DFT results

| formula | symmetry | case | functional | remark | result | observed |
|---|---|---|---|---|---|---|
| BeGaAsTe | P1 | - | r2SCAN | - | ΔEf -0.4 eV per atom | - |
| AgSe5 | C2 | - | HSE06 | - | calculated smallest direct gap 1.43 eV | - |
| Na2HfSe3 | C2/m | - | HSE06 | - | calculated smallest direct gap 2.61 eV; ρ_calc 5.35 g cm⁻³; ΔE vs. competing phases -109 meV/atom | - |
| Lu5In3 | P6_3/mcm | - | r2SCAN | - | ρ_calc 9.43 g cm⁻³; ΔE vs. competing phases 7 meV/atom; E_coh 4.05 eV per atom; density of states at the Fermi energy 1.02 per eV per atom | - |
| Pb4Y3F17 | R-3 | - | r2SCAN+rVV10 | - | ρ_calc 7.16 g cm⁻³; ΔE vs. competing phases -22 meV/atom; E_coh 5.28 eV per atom | - |
| LiNbO3-type LiTaO3 | - | - | HSE06 | - | calculated smallest direct gap 5.44 eV; ρ_calc 7.45 g cm⁻³; ΔE vs. competing phases -38 meV/atom | smallest direct gap = 4.9 eV (298 K), density = 7.454 g/cm³ (trigonal, 298 K, X-ray density) |
| Be6B2O9 | P21 | compare: mixture | LDA against the same mixture | - | LDA energy relative to the mixture of competing phases 9 meV/atom | - |
| BaAu2P4 | Fddd | - | r2SCAN | - | magnetic moment 0.0 μB/atom | - |
| Sb2SeS2 | C2 | - | r2SCAN+rVV10 | - | atomic volume 27 Å³/atom | - |
| RbTaCl6 | Fm-3m | - | HSE06 | - | calculated smallest direct gap 4.19 eV | - |
| Cu2MgO4 | I4_1/a | - | r2SCAN+rVV10 | - | ΔEf -1.3 eV per atom | - |
| Na3PtH5 | Imm2 | - | r2SCAN | - | atomic volume 14 Å³/atom | - |
| Ni3I2O12 | P2 | - | r2SCAN | - | atomic volume 11 Å³/atom | - |
| KAu2CrF6 | P-31m | - | r2SCAN+U | - | maximum on-site magnetic moment 2.40 μB; saturation magnetic polarisation Js 0.00 T; E(lowest non-FM order) − E(FM) -1 meV per magnetic atom | - |
| LaHSe | P-6m2 | - | r2SCAN+rVV10 | - | calculated smallest direct gap 2.71 eV | - |
| La2Mn2O7 | Cmc2_1 | - | PET-OMat, harmonic (on a structure that the potential relaxed and DFT didn't) | - | lowest Γ-point optical phonon frequency from a machine-learned potential (negative if imaginary) 51 1/cm; ω_max(Γ) (MLIP, no LO-TO splitting) 677 1/cm; lowest vibrational wavenumber among modes that double the unit cell (machine-learned force field, negative when imaginary) -104 1/cm; wavenumber of the largest imaginary mode from a machine-learned force field (written as negative, 0 if absent) -104 1/cm; maximum phonon frequency (machine-learning potential) 686 1/cm | - |
| Fe8Rh3Al | P4mm | - | r2SCAN | - | ΔEf -0.3 eV per atom | - |
| BaPd2Bi2 | P21/m | - | r2SCAN | - | atomic volume 27 Å³/atom | - |
| RbK2HgF5 | C2/c | - | r2SCAN+rVV10 | - | magnetic moment 0.0 μB/atom | - |
| Hf2SbS5Br | Pc | - | PBE | - | ΔEf -1.2 eV per atom | - |
| RaCdSnTe4 | I-4 | - | r2SCAN+rVV10 | - | K0 21 GPa | - |
| PBrCl2 | Pnma | - | PBE+D3 | - | calculated Eg 3.4 eV | - |
| EuSe2 | I4/mcm | - | r2SCAN+rVV10 | the magnetic order is undecided | magnetic moment 2.3 μB/atom | saturation moment per atom = 2.333 μB (tetragonal, single crystal, in a saturating field, 2 K, isothermal magnetisation) |
| Ni2V2O7 | P-31m | - | r2SCAN+rVV10 | - | atomic volume 13 Å³/atom | Ni2V2O7 (P21/c): volume = 11.33 Å³/atom (diffraction) |